Computed values

Compound & Space group & System & Functional & Remark & Result & observed \\
\hline
Cd$_{2}$SnRb$_{2}$Te$_{4}$ & C2/m, no. 12 & - & PET-OMat-S (machine-learned potential) & - & energy of formation -0.65 eV/atom & - \\
Zn$_{2}$Ge$_{2}$P$_{2}$SbAs & P1, no. 1 & +2.4% (001) biaxial strain, out-of-plane dimension fixed & MACE-MPA-0+D3(BJ) (machine-learned potential) & without LO-TO splitting & top optical phonon 323 cm-1 & - \\
Sc$_{2}$SeSCl$_{2}$ & Pmm2, no. 25 & - & PET-OMat-S+D3(BJ) (machine-learned potential) & - & highest zone-centre vibration of the computed cell 331.7 cm⁻¹; energy of mixing from ScSCl and ScSeCl in the Pmmn structure 9.283 meV/atom & - \\
Ta & Im-3m & +2.4% uniaxial strain along [111] & PET-OMat-S (machine-learned potential) & - & volume 18.4 Å³/atom & unstrained Ta (Im-3m): volume 18.06 Å³/atom (diffraction) \\
Ag$_{2}$K$_{3}$CsSb$_{2}$ & Pm, no. 6 & - & r2SCAN & doubtful & hole mass (harmonic mean over directions) 2.775 m_e & - \\
ZnO & R3m, no. 160 & - & BEEF-vdW & - & energy of formation -1.49 eV/atom & ZnO (wurtzite, P63mc): formation enthalpy -83.2 kcal/mol \\
ZrMgBaSe$_{4}$ & P4/nbm, no. 125 & +1.6% (001) biaxial strain & PBEsol & without LO-TO splitting & top optical phonon 333 cm-1 & - \\
ThSi2-type YSi2 & I41/amd & - & rev-vdW-DF2 & - & volume 19.2 Å³/atom & YSi2 (P6/mmm): volume 17.53 Å³/atom (diffraction) \\
Ba$_{2}$GeSiN$_{4}$ & I-4, no. 82 & - & TASK & - & hole mass (harmonic mean over directions) 1.006 m_e & - \\
β1-AlCu$_{3}$ & Fm-3m, no. 225 & +2% [001] uniaxial strain & PBEsol & - & density of states within about 0.2 eV of the Fermi level 0.266 states/eV per atom; mean Fermi velocity 11.79 10⁵ m/s & - \\
Al3PAsSb & C222 & -2% uniaxial strain along [010] & PBEsol & - & volume 23.8 Å³/atom & - \\
TaTiFe4 & F-43m & - & r2SCAN & doubtful & volume 13.3 Å³/atom & - \\